Simulation summary

ZnO2 in Pa-3, (110) surface, 6.9 Å film / DFT-HSE06 / calculated bandgap 3.26 eV; vs experiment: ZnO2 (Pa-3): band gap 4.6 eV (nanostructure, optical absorption)
ScCo2Al in Pm-3m / DFT-r2SCAN / calculated bandgap 0.00 eV
La3Rh2AgIn3 in P-62m, (10-10) surface plane, 6.5 Å film / DFT-HSE06 / calculated bandgap 0.00 eV
K2MgH4 in I4/mmm, (001) surface, 13.4 Å film / DFT-r2SCAN / calculated bandgap 3.45 eV
ZrRh2, (100) thin film, about 11 Å thick, with Pt for the outermost Rh / DFT-HSE06 / calculated bandgap 0.00 eV
TiCrMnAl in F-43m, (110) surface plane, 6.3 Å film / DFT-PBEsol (remark: doubtful) / calculated bandgap 0.00 eV
K2SnBr4 in C2/m / DFT-HSE06 / calculated bandgap 3.11 eV
SrGaN in P4/nmm, (100) surface plane, 3.8 Å film / HSEsol / calculated bandgap 1.30 eV
Au4SnSiSb2 in Imma / DFT-PBEsol / calculated bandgap 0.00 eV
Ca4Se3 in R-3m, (10-11) surface plane, 10.6 Å film / DFT-HSE06 / calculated bandgap 0.00 eV
Ir8Pt in I4/mmm, (100) surface plane, 4.1 Å film / DFT-HSE06 / calculated bandgap 0.00 eV
chalcopyrite BeGeN2, (110) surface plane, 5.9 Å film / r2SCAN+SOC / calculated bandgap 2.55 eV; vs experiment: bulk BeGeN2 (Pmc21): band gap 4.9 eV (powder, diffuse reflectance)
Sn2STe in Pmc21 / DFT (LDA) / calculated bandgap 0.39 eV
SC16 GaAs in Pa-3, (001) surface, 3.5 Å film / MS2 / calculated bandgap 1.83 eV; vs experiment: bulk GaAs (F-43m): band gap 1.43 eV (bulk)
La2Pt3NiIn2 in P3m1, (11-20) surface, 4.6 Å film / DFT-HSE06 / calculated bandgap 0.00 eV
Y2FeRu3As2P2 in C2 / HISS+SOC / calculated bandgap 0.00 eV
CaIrSn in P-62m, (10-10) surface, 18.6 Å film / DFT-PBEsol / calculated bandgap 0.00 eV
Sr4S3 in R-3m / MS0 / calculated bandgap 0.00 eV
LiBi3O4At2 in Amm2, (110) surface plane, 4.0 Å film / DFT-PBEsol / calculated bandgap 1.84 eV
WGeAs in C2/m, (010) surface, 9.8 Å film / BEEF-vdW / calculated bandgap 0.00 eV
LaCoC2 in Cc / HLE17 / calculated bandgap 0.40 eV
MgTiTa in P4/nmm, (110) surface, 6.9 Å film / HSEsol / calculated bandgap 0.00 eV
TaNbAs4 in P2/m / HSE03 / calculated bandgap 0.00 eV
MgSc2Hf in R-3m, (10-10) surface plane, 5.5 Å film / HSE12 / calculated bandgap 0.00 eV
PdNi3In6 in P3m1 / DFT-HSE06 / calculated bandgap 0.00 eV
Y3Sb2Te, (10-10) film, about 11 Å thick ({211} on the underlying cubic axes), with Sc for the outermost Y / HISS / calculated bandgap 0.00 eV
LaRh2B2N in I4/mmm / MS0 / calculated bandgap 0.00 eV
TiPtAu in I4mm, (110) surface plane, 11.8 Å film / DFT-r2SCAN / calculated bandgap 0.00 eV
Ti3MoCo2, (101) thin film, about 9 Å thick ({310} on the underlying cubic axes) / DFT-HSE06 / calculated bandgap 0.00 eV
CaTl3 in Pm-3m / DFT-HSE06 / calculated bandgap 0.00 eV; vs experiment: band gap 0 eV (a metal, no gap)
PdSnSe2, (11-20) thin film, about 8 Å thick (on the ordered crystal's own axes), with Pb for the outermost Sn / DFT-PBEsol / calculated bandgap 0.00 eV
SrFe2P2 in I4/mmm, (101) surface, 3.6 Å film / DFT-HSE06 / calculated bandgap 0.00 eV; vs experiment: bulk SrFe2P2 (I4/mmm): band gap 0 eV (a metal, no gap)